DFT results

We ran SevenNet-l3i5 (machine-learned potential) on hafnium germanate [I4_1/a, #88] and found that its average volume per atom is 11 Å³/atom. Experiment gives HfGeO4 (I41/a) a volume of 10.34 Å³/atom (diffraction).
We ran GGA-PBEsol on Al2RhTi [P4mm, #99] and found that its average volume per atom is 15 Å³/atom.
We ran vdW-DF-C09 on LaAuZn2 [R3m] and found that its average volume per atom is 21 Å³/atom.
When Cu2NbAs2 [P-3m1] is calculated with r²SCAN, the average volume per atom is 16 Å³/atom.
When Al3InAs3P [P3m1, #156] is calculated with LAK, the average volume per atom is 24 Å³/atom.
We ran HSE on SnZn4GeO8 [C2/m, #12] and found that its average volume per atom is 11 Å³/atom.
When Pd2CaSiAs [Fmm2, #42] is calculated with OFR2, the average volume per atom is 18 Å³/atom.
We ran LAK on rock salt tantalum(IV) carbide (uniaxial strain ∥ [111]: +3%) and found that its average volume per atom is 12 Å³/atom. When unstrained TaC (Fm-3m) is measured, the volume is 11.04 Å³/atom (diffraction).
When B2ClBr5 [Pm, #6] is calculated with HSE06+D3, the average volume per atom is 34 Å³/atom.
We ran GGA-PBEsol on NiIr2ScB [P4/mmm, #123] and found that its average volume per atom is 13 Å³/atom.
When Ti2BiLiO6 [P4mm, #99] is calculated with HSE, the average volume per atom is 13 Å³/atom.
We ran r²SCAN on HgCdSe2 [P4/mmm, #123] and found that its average volume per atom is 23 Å³/atom.
When WV2 [I4/mmm, #139] is calculated with TM, the average volume per atom is 14 Å³/atom.
When InCu2 [C2/c, #15] ((010) biaxial strain, ε = +1.2%) is calculated with GGA-PBEsol, the average volume per atom is 15 Å³/atom.
When K2H2Te [C2/c] is calculated with r²SCAN, the average volume per atom is 28 Å³/atom.
We ran GGA-PBEsol on dinickel boride [I4/mcm, #140] (uniaxial strain ∥ [001]: -2.4%) and found that its average volume per atom is 8 Å³/atom. Experimentally, unstrained Ni2B (I4/mcm) has a volume of 8.82 Å³/atom (diffraction).
We ran optB88-vdW on InAlS2Se [Cc, #9] and found that its average volume per atom is 28 Å³/atom.
We ran DFT-LDA on Ti3W [Cmmm, #65] and found that its average volume per atom is 16 Å³/atom.
We ran DFT-LDA on In2TeS4 [C2/m, #12] ((001) biaxial strain, ε = -1.5%) and found that its average volume per atom is 24 Å³/atom.
When YGa3N4 [R3m, #160] is calculated with AM05, the average volume per atom is 13 Å³/atom.
When Mg4SrS5 [C2/m, #12] is calculated with GGA-PBEsol, the average volume per atom is 19 Å³/atom.
We ran HISS on BiFeO4 [Cmmm, #65] and found that its average volume per atom is 12 Å³/atom.
When CdBa4 [P-1, #2] is calculated with r2SCAN+D3(BJ), the average volume per atom is 52 Å³/atom.
We ran spline MEAM (force field) on elemental silicon-III ((110) biaxial strain, ε = +1%) and found that its average volume per atom is 17 Å³/atom. In experiments on unstrained Si (Ia-3), the volume is 18.26 Å³/atom (diffraction).
We ran vdW-DF2 on GaAlIn2Se4 [C2, #5] and found that its average volume per atom is 33 Å³/atom.
We ran HSE on Zn6NbHf [P4/mmm, #123] and found that its average volume per atom is 16 Å³/atom.
When MgZnO2 [R3m] (+1.2% biaxial strain in the (10-10) plane) is calculated with GGA-PBEsol, the average volume per atom is 12 Å³/atom.
When Al2AsSb [P-4m2] (-1.2% biaxial strain in the (001) plane) is calculated with rSCAN, the average volume per atom is 26 Å³/atom.
We ran HSE on NaICl6 [R-3, #148] and found that its average volume per atom is 30 Å³/atom.
We ran r²SCAN on AlIn2N3 [P3m1, #156] (at p = 15 GPa) and found that its average volume per atom is 13 Å³/atom.
When tellurium(VI) oxide [Pnnm, #58] is calculated with rVV10, the average volume per atom is 12 Å³/atom. As measured, TeO3 (R-3c) has a volume of 11.27 Å³/atom (diffraction).
We ran GGA-PBEsol on ZnK2Se2 [Ibam, #72] and found that its average volume per atom is 29 Å³/atom.